Simulation summary

perite (BiPbO2Cl) | DFT (LDA) | cell volume per atom: 18.4 A^3/atom [experiment: volume = 19.49 Å³/atom (diffraction)]
CdGaInO4 [R3m] | PET-OMat-S+D3(BJ) (machine-learned potential) | cell volume per atom: 13.1 A^3/atom